Within PW91, hexagonal BN is found to have a theoretical direct gap Eg,dir of 3.548 eV. As measured, BN (hexagonal (h-BN), P63/mmc) has a smallest direct gap of 6.45 eV (film, doped, 300 K, photocurrent excitation spectroscopy).
monoclinic MgSn2O3 (P2_1/m, #11) (+2.4% uniaxial strain along [010]) was studied in PBE+D3(BJ), where its lattice parameter a equals 5.964 angstrom, its lattice parameter b equals 4.092 angstrom, its c-axis lattice parameter equals 8.491 angstrom, its mass density equals 5.007 g/cm³, its average nearest-neighbor distance equals 2.080 angstrom and its shortest bond length from Mg to its first coordination sphere equals 1.980 angstrom.